In experiments on Mg0.25Zn0.75O (alloy, wurtzite, P63mc), the band gap is 3.8 eV (film, 300 K, optical absorption). According to HISS, MgZn3O4 (space group P-43m, cubic) has a theoretical energy gap of 4.02 eV.
At the HSE06 level, MgYZn4 (space group P6/mmm, hexagonal) shows a theoretical energy gap of 0.00 eV.
According to HSE06, Li2Ga2Se3Te (space group C2, monoclinic) has a theoretical energy gap of 2.92 eV.
In experiments on Cu2CdSnS4 (I-42m), the band gap is 1.29 eV (stannite, direct). According to BEEF-vdW, stannite Cu2CdSnS4 has a theoretical energy gap of 0.00 eV.